Computed values

## CuPtPd<sub>2</sub> in Cmmm, pH: 14, window: potential
a Pourbaix diagram (r²SCAN, with tabulated energies of ions and oxides) results
thermodynamic driving force for aqueous decomposition at pH 14 and a potential of 0.8 V: 0.09 eV per atom
fraction of non-O, non-H atoms dissolved or released as gas at pH 14 and 0.8 V: 0.0 %
volume of O-bearing solid corrosion products normalized to the volume of material consumed (pH 14, 0.8 V): 1.0
minimum electrode potential for stability in water at pH 14: -0.1 V
upper potential limit of stability in water at pH 14: 0.67 V